DFT results

## ε-dititanium nitride
PBEsol results
volume per atom: 12.0 Å3/atom
experiment: volume 12.37 Å³/atom (diffraction)